Simulation summary

| formula | symmetry | system | method | remark | net magnetization [μ_B/atom] | measured |
|---|---|---|---|---|---|---|
| Fe2CoNi | P4/mmm, #123 | - | DFT (PBE) | - | 1.8 | - |
| Fe3P | I-4 | - | r2SCAN meta-GGA | - | 1.7 | saturation moment per atom = 1.38 μB |
| FeIn2 | Fmmm | - | DFT (PBE) | - | 0.0 | - |
| MnCoAs4 | P2/m | +2% biaxial strain in the (001) plane | revPBE | - | 0.2 | - |
| Ag2MnI6O18 | P3, #143 | - | r2SCAN meta-GGA | - | 0.1 | - |
| MoVS2Se2 | P3m1 | - | DFT-LDA | - | 0.1 | - |
| MnFe3B4 | Pm, #6 | - | r2SCAN meta-GGA | - | 1.0 | - |
| GdPtHgMg | F-43m, #216 | - | r2SCAN meta-GGA | - | 1.8 | - |
| Mn3Ru3Ge2 | Amm2, #38 | - | vdW-DF-cx | - | 0.9 | - |
| MnAg2Sn | Fm-3m | on the lattice of MnRh2Sn | DFT (PBEsol) | - | 0.9 | - |
| NaLiFe2F6 | Amm2 | -1% uniaxial strain along [001] | DFT (PBEsol) | - | 0.8 | - |
| NiFe | P2/m, #10 | - | DFT (PBEsol) | - | 1.6 | Fe0.5Ni0.5 (alloy, Fm-3m): saturation moment per atom = 1.69 μB (experimental value quoted from Swartzendruber et al.) |
| MoVS4 | P-6m2, #187 | (0001) biaxial strain, ε = +2% | PBE+D3(BJ) | - | 0.1 | - |
| NiAlF5 | C2/m | +1.6% biaxial strain in the (001) plane | HSE06 hybrid DFT | - | 0.0 | - |
| BaMnSb2 | I4/mmm, #139 | - | r2SCAN meta-GGA | - | 0.0 | - |
| NiCo9Al2 | P-3m1, #164 | at 2.5 GPa | DFT (PBEsol) | - | 1.1 | - |
| HfZrVSe6 | - | sheet, +0.5% biaxial strain in its plane | PW91 | - | 0.2 | - |
| ordered MgCuSi0.5Ge0.5O4 | Imm2, #44 | (100) biaxial strain, ε = +3.6% | DFT (PBEsol) | - | 0.1 | - |
| Ba2MnFeO6 | P4/mmm | - | DFT-LDA | - | 0.6 | - |
| Sm2TiAlO6 | P4/mmm | at 4.5 GPa | SCAN | - | 1.1 | - |
| Fe3Si | Fm-3m | - | DFT (PBE) | - | 1.2 | saturation moment per atom = 1.2 μB (DO3, extrapolated to 0 K) |
| Li2Sr3V4O13 | I4/mmm, #139 | - | PBE+U | - | 0.1 | - |
| Co3Bi2S2 | C2/m | - | DFT (PBEsol) | - | 0.1 | - |
| B2 HfCo | Pm-3m | - | DFT (PBEsol) | not the ground state | 0.2 | - |